Calculated properties

We ran DFT (PBEsol) on B2 TiZn (Pm-3m) (+0.8% biaxial strain in the (001) plane) and found that its density is 6.282 g/cm³, its mean distance to the nearest neighbour is 2.689 Å, its shortest distance from Zn to its first shell of neighbours is 2.689 Å and its longest distance from Zn to its first shell of neighbours is 2.689 Å.

When SnGe (I-4m2) (+2% uniaxial strain along [110]) is calculated with PET-MAD-S 1.6 (machine-learned potential), the volume is 23.6 Å³ per atom.

When K<sub>2</sub>TaNbO<sub>6</sub> (Pm, #6) is calculated with DFT (PBEsol), the lattice constant a is 4.004 Å, the lattice constant b is 3.975 Å, the lattice constant c is 8.001 Å, the density is 5.842 g/cm³, the mean distance to the nearest neighbour is 2.099 Å and the β of the conventional cell is 90.07 °.

We ran DFT (PBEsol) on ordered Ga<sub>0.25</sub>Al<sub>0.75</sub>N (P-43m, #215) and found that its lowest optical phonon at the zone centre (negative if imaginary) is 242.7 cm⁻¹, its mean electronic relative permittivity is 4.922, its long-wavelength refractive index (mean over directions) is 2.219 and its birefringence (extraordinary less ordinary index) is 0.000.

We ran DFT (PBEsol) on rocksalt GeTe and found that its shear modulus (Hill average) is 46.23 GPa, its Young's modulus (Hill average) is 109.1 GPa, its elastic constant C11 is 174.5 GPa, its elastic constant C12 is -2.05 GPa and its elastic constant C44 is 29.06 GPa. When GeTe (R3m) is measured, the shear modulus is 20 GPa (resonant ultrasound spectroscopy at room temperature). When GeTe (rhombohedral, R3m) is measured, the Young's modulus is 58.5 GPa (ceramic, 300 K, derived from ultrasonic sound velocities).

When Zr<sub>2</sub>CuAuIn (Cmmm, #65) is calculated with DFT (PBEsol), the formation energy is -0.43 eV per atom.

When CeCdCuO4 (I4mm) (+0.5% uniaxial strain along [110]) is calculated with DFT (PBEsol), the density of states within about 0.2 eV of the Fermi level is 0.162 states/eV per atom, the energy relative to the unstrained cell is 0.201 meV/atom and the uniaxial stress, positive in tension is 1.263 GPa.

When TaPV2O10 (Pm) is calculated with CHGNet 0.3.0 (machine-learned potential) (remark: doubtful: it relaxed to a cell whose proportions differ from the given one's by over 8%), the lowest optical phonon at the zone centre (negative if imaginary) is -542.0 cm⁻¹.

When LiCrRu<sub>2</sub> (Fm-3m, #225) (+1% equibiaxial strain in (001), other strain components zero) is calculated with DFT (PBE), the lowest optical phonon at the zone centre (negative if imaginary) is 84.14 cm⁻¹.

When Gd<sub>2</sub>Cu<sub>6</sub>P<sub>5</sub> (I4/mmm, #139) is calculated with PBE+U, the lattice constant a is 3.831 Å and the lattice constant c is 27.63 Å.

We ran rVV10 on Sn<sub>4</sub>Ge<sub>4</sub>Te<sub>9</sub>S<sub>3</sub> (P1, #1) ([100] axis strained uniaxially by -4.5%) and found that its lattice constant a is 7.422 Å, its lattice constant b is 8.124 Å, its lattice constant c is 10.85 Å, its density is 5.220 g/cm³, its mean distance to the nearest neighbour is 2.571 Å and its shortest distance from S to its first shell of neighbours is 2.272 Å.

When LiCuZrS<sub>3</sub> (Cmcm, #63) (+2.25% equibiaxial strain in (001), other strain components zero) is calculated with PET-MAD-S 1.6+D3(BJ) (machine-learned potential), the energy relative to the unstrained cell is 7.736 meV/atom and the mean in-plane stress, positive in tension is 2.926 GPa.

When InGa<sub>3</sub>AlN<sub>5</sub> (P1, #1) (P1-ordered, unlike-pair fraction 60%) is calculated with PET-OMAD-S (machine-learned potential), the volume is 12.0 Å³ per atom.

When PbZnSe2 (P-6m2) is calculated with MACE-MPA-0 (machine-learned potential) (remark: doubtful: it includes the strain energy of another functional's geometry), the formation energy is -0.43 eV per atom.

We ran DFT (r2SCAN) on perovskite CdVO<sub>3</sub> (Pnma, #62) and found that its density is 6.601 g/cm³, its mean distance to the nearest neighbour is 1.976 Å, its lattice constant a is 5.334 Å, its lattice constant b is 7.562 Å, its lattice constant c is 5.272 Å and its shortest distance from Cd to another atom is 2.244 Å. In experiments on CdVO3 (Pnma), a = 5.334, b = 7.523, c = 5.264 Å (X-ray powder diffraction refinement, on the paper's own axes).

We ran DFT (PBE) on AgCuO2 (C2/m) (-2% biaxial strain in the (001) plane) (remark: doubtful) and found that its lattice constant a is 6.432 Å. Experimentally, AgCuO2 (C2/m) has a = 6.076, b = 2.809, c = 5.873 Å (neutron powder diffraction, on the paper's own axes).

When ordered WSe<sub>1.75</sub>Te<sub>0.25</sub> (Cm, #8) is calculated with GFN1-xTB (tight binding), the hole mass (harmonic mean over directions) is 1.108 m_e, the shear modulus (Hill average) is 48.06 GPa, the Young's modulus (Hill average) is 114.4 GPa and the Poisson's ratio (Hill average) is 0.190.

When SiO2 (I-4m2) is calculated with DFT (PBEsol), the volume is 21.2 Å³ per atom. When SiO2 (P3121) is measured, the volume is 12.62 Å³/atom (diffraction).

When La<sub>4</sub>Al<sub>3</sub>FeO<sub>12</sub> (Im-3m, #229) (+2.4% equibiaxial strain in (001), other strain components zero) is calculated with DFT (r2SCAN), the largest spin moment on one atom is 4.103 μB, the energy relative to the unstrained cell is -39.21 meV/atom and the mean in-plane stress, positive in tension is 6.374 GPa.

We ran DFT (PBEsol) on ordered AlAs<sub>0.75</sub>Sb<sub>0.25</sub> (R3m, #160) (at 2 gigapascals) and found that its calculated band gap is 0.56 eV.

We ran DFT (PBEsol) on PbSi<sub>3</sub>C<sub>2</sub>Ge<sub>2</sub> (Cm, #8) and found that its shortest distance from Si to its first shell of neighbours is 1.839 Å and its longest distance from Si to its first shell of neighbours is 1.949 Å.

We ran MACE-MPA-0 (machine-learned potential) on Pd<sub>5</sub>CoSi<sub>2</sub>Ge (Pm, #6) and found that its formation energy is -0.58 eV per atom.

When BaPbSn<sub>2</sub>O<sub>6</sub> (Pmm2, #25) is calculated with SevenNet-l3i5 (machine-learned potential) (remark: without LO-TO splitting), the highest zone-center phonon is 633 cm⁻¹.

We ran MACE-MPA-0 (machine-learned potential) on Au2In2SnSb (P-4m2) and found that its shear modulus (Hill average) is 8.56 GPa, its Young's modulus (Hill average) is 24.52 GPa, its elastic constant C11 is 74.18 GPa, its elastic constant C12 is 57.27 GPa, its elastic constant C13 is 47.98 GPa and its elastic constant C33 is 86.74 GPa.

We ran PW91 on Sn<sub>3</sub>N<sub>4</sub> (I-43d, #220) (remark: doubtful: the gap is so narrow that the bands may be inverted) and found that its electron effective mass is 0.13 electron masses.

When Ag<sub>2</sub>Nb<sub>8</sub>O<sub>21</sub> (C2/m, #12) is calculated with DFT (r2SCAN), the density is 6.112 g/cm³, the mean distance to the nearest neighbour is 1.969 Å, the lattice constant a is 10.60 Å, the lattice constant b is 6.508 Å, the lattice constant c is 10.35 Å and the β of the conventional cell is 100.0 °.

When ZrSi<sub>5</sub>Ge<sub>6</sub> (Cm, #8) is calculated with DFT (r2SCAN), the formation energy is 0.10 eV per atom.

When TiMoN2 (C2/m) is calculated with PET-MAD-S 1.6 (machine-learned potential) (remark: without LO-TO splitting), the highest zone-center phonon is 555 cm⁻¹.

When SnSi<sub>5</sub> (P2<sub>1</sub>/m, #11) (biaxial ε<sub>∥</sub> = -1%, (001) plane) is calculated with r2SCAN+rVV10 (remark: doubtful: the gap is so narrow that the bands may be inverted), the electron effective mass is 0.25 electron masses.

We ran DFT (PBEsol) on B11 TiCu and found that its density of states within about 0.2 eV of the Fermi level is 0.625 states/eV per atom and its mean Fermi velocity is 3.766 10⁵ m/s.

When alpha-Si3N4 (P31c) (-1.5% uniaxial strain along [0001]) is calculated with GLLB-SC, the electron effective mass is 0.42 electron masses. When Si3N4 (amorphous) is measured, the electron mass is 0.5 m_e (film, approximate value).

We ran DFT (PBEsol) on ScInY<sub>2</sub>O<sub>6</sub> (R3, #146) (-3% equibiaxial strain in (10-10), other strain components zero) and found that its mean distance to the nearest neighbour is 2.079 Å, its shortest distance from In to its first shell of neighbours is 2.083 Å and its longest distance from In to its first shell of neighbours is 2.227 Å.